V2Mg2O7 [C2/m, #12]
functional: PET-MAD-S 1.6+D3(BJ) (machine-learned potential)
remark: without LO-TO splitting
highest-frequency Γ mode without LO–TO splitting: 902 1/cm

SnZnNiCo [I-4m2, #119], cell parameters taken from CoNiZnGe
functional: DFT-PBEsol
average distance from each atom to its closest neighbor: 2.482 Å
mean distance between the tin site and the 12 closest atoms: 2.551 Å

L12 Ni3Cr
functional: DFT-r2SCAN
DOS near EF (about ±0.2 eV): 1.076 states/eV per atom
mean Fermi velocity ⟨vF⟩: 2.136 10⁵ m/s
spin polarization near EF: 79.76 %
highest spin magnetic moment among all atomic sites: 2.667 μ_B

Cs4Br2IClF4 [Amm2, #38]
functional: DFT-r2SCAN
εs: 8.7

Mo2IrCuAl2 [F222]
functional: DFT-PBEsol
bulk modulus B: 209 GPa

FeCrW2 [Fm-3m, #225]
functional: DFT (LDA)
lowest optical-branch frequency at the BZ center (negative for an imaginary mode): 159.7 1/cm

VInO4 [Cmcm, #63], (100) biaxial strain, ε∥ = +1.5%, ε⊥ = 0
functional: DFT (LDA)
strain energy per atom: 2.953 meV per atom
mean in-plane normal stress in the tension-positive convention: 2.353 GPa

AlGaP2 [R3m, #160], under biaxial strain of +1.5% in the (0001) plane
functional: PBEsol on HSE06 bands + SOC
remark: doubtful
directionally averaged hole mobility at 300 K: 236.5 cm²/(V s)
μh (300 K, perpendicular to the strained plane): 525.9 cm²/(V s)

CaBaLi2As2 [P-3m1, #164]
functional: optB88-vdW
electron effective mass m*: 0.42 m0

BiBa2I [R-3m, #166]
functional: vdW-DF-cx
reciprocal of the direction-averaged inverse hole effective mass: 0.482 m0

InS [R3m, #160]
functional: r2SCAN+D3(BJ)
unit-cell edge length a: 3.870 Å
c-axis lattice parameter: 24.39 Å
mass per unit volume: 4.625 g/cc
average distance from each atom to its closest neighbor: 2.521 Å
shortest center-to-vertex distance in the S coordination polyhedron: 2.520 Å
longest S bond length in the first coordination shell: 2.521 Å
experiment: InS (Pnnm): density = 5.18 g/cm³

L12 Pt3Cr [Pm-3m, #221], under biaxial strain of -0.75% in the (001) plane
functional: WC
magnetic moment per atom: 0.66 μ_B/atom
experiment: Pt3Cr (Pm-3m): net moment = 0.63 μB/atom (from the magnetisation, on an annealed alloy)

Al2In2SbAs3 [P-4m2, #115], uniaxial strain ∥ [001]: -1.5%
functional: SCAN0
calculated lowest direct band-gap energy E_dir: 1.964 eV

Zn2CdMgS4 [P-42m, #111], cell parameters taken from MgCdZn2Se4
functional: HISS
calculated lowest direct band-gap energy E_dir: 3.076 eV

BaC2 [C2/c, #15]
functional: HISS
calculated energy band gap: 3.83 eV

AlCuRhSc [F-43m, #216]
functional: DFT-r2SCAN
unit-cell edge length a: 6.195 Å
mass per unit volume: 6.659 g/cc
average distance from each atom to its closest neighbor: 2.683 Å

RuCo3GeSi3 [R3, #146]
functional: PBEsol+SOC
magnetic moment per atom: 0.11 μ_B/atom

IrTi2 [I4/mmm, #139]
functional: DFT-r2SCAN
mean atomic volume: 15.2 A^3/atom

SnGeTiO6 [P312, #149]
functional: DFT-r2SCAN
lowest optical-branch frequency at the BZ center (negative for an imaginary mode): 114.3 1/cm

Sc4P3S [Cmmm, #65]
functional: DFT-PBEsol
heat of formation: -1.73 eV per atom

PbTlFCl2 [P21/m, #11]
functional: SCAN
remark: doubtful: it includes the strain energy of another functional's geometry
heat of formation: -1.55 eV per atom

Ca2SrP2 [P-3m1, #164]
functional: DFT-PBEsol
Debye temperature derived from elastic moduli: 322.1 K

Y2S3 [C2/m, #12]
functional: DFT-r2SCAN
mass per unit volume: 3.511 g/cc
average distance from each atom to its closest neighbor: 2.716 Å
unit-cell edge length a: 6.862 Å
unit-cell parameter b: 11.86 Å
c-axis lattice parameter: 6.758 Å
interaxial angle β in the conventional cell: 109.5 deg
experiment: Y2S3 (P21/m): density = 3.82 g/cm³

PbAg2Br4 [C2/m, #12], (010) biaxial strain, ε∥ = +1.5%, ε⊥ = 0
functional: DFT-r2SCAN
remark: doubtful: it relaxed to a cell whose proportions differ from the given one's by over 8%
strain energy per atom: 2.111 meV per atom
mean in-plane normal stress in the tension-positive convention: 0.675 GPa